First-principles data

| Formula | Symmetry | Case | Theory | Remark | Result | measured |
|---|---|---|---|---|---|---|
| Ce₂SiO₄Te | Pbcm | - | r2SCAN+U | - | phonon free energy F_ph(50 K) 63 meV/atom; phonon free energy F_ph(100 K) 60 meV/atom; phonon free energy F_ph(200 K) 47 meV/atom; phonon free energy F_ph(298 K) 25 meV/atom; phonon free energy F_ph(600 K) -76 meV/atom; phonon free energy F_ph(1000 K) -266 meV/atom | - |
| MoInO₄ | Cmmm | - | r2SCAN+U | - | average on-site IFC (In) 267 N/m; average on-site IFC (Mo) 448 N/m; average on-site IFC (O) 216 N/m | - |
| La₃ONS₂ | C2/m | p-type transport | r2SCAN+SOC | - | peak thermoelectric power factor per relaxation time at 300 K 13 ×10¹⁰ W/(m K² s); peak thermoelectric power factor per relaxation time at 600 K 18 ×10¹⁰ W/(m K² s); peak thermoelectric power factor per relaxation time at 900 K 18 ×10¹⁰ W/(m K² s) | - |
| NbTa₉O₂₅ | I4̄ | - | r²SCAN | signs depend on the cell's orientation | second-order NLO tensor element d14 -1.23 pm/V; second-order NLO tensor element d31 -0.12 pm/V | - |
| NiMgO₃ | R3̄ | - | r2SCAN+U | - | phonon free energy F_ph(50 K) 82 meV/atom; phonon free energy F_ph(100 K) 81 meV/atom; phonon free energy F_ph(200 K) 77 meV/atom; phonon free energy F_ph(298 K) 67 meV/atom; phonon free energy F_ph(600 K) 2 meV/atom; phonon free energy F_ph(1000 K) -137 meV/atom | - |
| CoLaSeO₆ | P312 | T/K = 600 | r2SCAN+U | - | lattice contribution to the thermal conductivity along a within one grain of size 100 nm 4.6 W m-1 K-1; b-axis κ_ph within one 100 nm crystallite 4.6 W m-1 K-1; κ_L along c in a single 100 nm grain 3.1 W m-1 K-1 | - |
| Ba5Ta4O15 | P-3m1 | - | r²SCAN | - | specific heat capacity at 300 K 0.299 J/(g K) | - |
| eta2-CuAl | C2/m | - | r²SCAN | - | Eliashberg coupling constant λ 0.20; percentage of the electron-phonon coupling constant λ from the three lowest branches 14 %; superconducting critical temperature T_c 0.00 K; T_c (anisotropic) 0.00 K; Sommerfeld constant γ including the electron-phonon factor (1 + λ) 1.1 mJ/(K² mol of formula units); density of states at the Fermi level for both spins 0.19 per eV per atom | - |
| Lu2GeO5 | Pnma | at 300 K | r²SCAN | - | lattice contribution to the thermal conductivity along a within one grain of size 100 nm 3.5 W m-1 K-1; b-axis κ_ph within one 100 nm crystallite 6.7 W m-1 K-1; κ_L along c in a single 100 nm grain 3.6 W m-1 K-1 | - |
| VRbO₃ | Pbcm | p-type transport | r2SCAN+SOC | The holes are so heavy that they may hop rather than move in bands, which the calculation assumes | S (900 K, doping 1e+18 cm⁻³) 877 μV K⁻¹; S (900 K, doping 1e+19 cm⁻³) 679 μV K⁻¹; S (900 K, doping 1e+20 cm⁻³) 480 μV K⁻¹; S (900 K, doping 1e+21 cm⁻³) 281 μV K⁻¹ | - |
| cubic CaSiO₃ perovskite | Pm3̄m | - | r²SCAN | - | average volume per atom 9 Å^3/atom | CaSiO3 (P-1): volume = 12.56 Å³/atom (diffraction) |
| FeCuBaF₇ | Cc | - | r2SCAN+U and HSE06 | - | C44 36.9 GPa; C55 32.4 GPa; C66 25.0 GPa; C15 3.0 GPa; C25 -0.6 GPa; C35 8.3 GPa | - |